According to G0W0 from r2SCAN, Nb2MoO8 in Cmm2 (start: r²SCAN) has a lowest direct QP gap from one-shot GW starting from r2SCAN of 3.12 eV and a r2SCAN-based G0W0 direct–fundamental gap difference of 0.09 eV. At the G0W0 from r2SCAN level, MoO3 in P2/c, #13 (start: r²SCAN) shows a lowest direct QP gap from one-shot GW starting from r2SCAN of 3.43 eV and a r2SCAN-based G0W0 direct–fundamental gap difference of 0.03 eV. In experiments on MoO3 (orthorhombic alpha-MoO3, Pnma), the smallest direct gap is 3.2 eV (nanostructure, diffuse reflectance spectroscopy). At the G0W0 from r2SCAN level, 12H-Al5SiO2N5 in P63mc, #186 shows a lowest direct QP gap from one-shot GW starting from r2SCAN of 4.50 eV and a r2SCAN-based G0W0 direct–fundamental gap difference of 0.16 eV. At the G0W0 from r2SCAN level, RbBaP in P4/nmm, #129 shows a lowest direct QP gap from one-shot GW starting from r2SCAN of 1.82 eV and a r2SCAN-based G0W0 direct–fundamental gap difference of 0.01 eV.